C8H9BrF3NO (P1): calculated and measured properties

### Volume
| source | value | notes |
|---|---|---|
| r2SCAN+rVV10 | 9.99 Å³/atom | calculated |
| lab | 10.84 Å³/atom | 200 K, diffraction |